First-principles data

According to SCAN, the (100) surface plane of orthorhombic TaNbN2 (space group Amm2) (10.3 Å slab) has a calculated E_gap of 0.0 eV.
According to PBE+D3(BJ), rhombohedral MoAsI (space group R3m) has a calculated E_gap of 0.0 eV.
At the GW (G0W0@PBE) level, Ta2O5 (space group C2/m) shows a calculated E_gap of 4.8 eV. When Ta2O5 (phase not stated) is measured, the band gap is 4.0 eV.
At the GGA-PBEsol level, the (11-20) surface of delta-WN (space group P-6m2) (11.4 Å film) shows a calculated E_gap of 0.0 eV.
According to HSEsol, a sheet of Hf2TiSnS8 has a calculated E_gap of 1.4 eV.
According to r²SCAN, triclinic Na6B2Se5S (space group P1) has a calculated E_gap of 2.5 eV.
According to r²SCAN, orthorhombic Al2InGaTe3Se (space group Immm) has a calculated E_gap of 0.0 eV.
At the optB88-vdW level, the (100) surface plane of tetragonal SrPd2Ge2 (space group I4/mmm) (8.7 Å slab) shows a calculated E_gap of 0.0 eV. Experiment gives bulk SrPd2Ge2 (I4/mmm) a band gap of 0 eV (a metal, no gap).
At the HSE06@PBE level, monoclinic In2Ga2AlAs5 (space group Cm) shows a calculated E_gap of 1.0 eV.
At the HSE06@PBE level, an ultrathin sheet of rhombohedral bismuth(III) selenide (space group R-3m) (2L) shows a calculated E_gap of 0.9 eV. Experiment gives Bi2Se3 (tetradymite-type layered, R-3m) an optical gap of 0.63 eV (few layers, film, 3 layers, optical absorption).
According to GGA-PBE, the (110) surface plane of tetragonal TiCoNiAl (space group P4mm) (4.1 Å slab) has a calculated E_gap of 0.0 eV.
At the PBE0 level, tetragonal Na2MgSe2 (space group P-4m2) shows a calculated E_gap of 4.0 eV.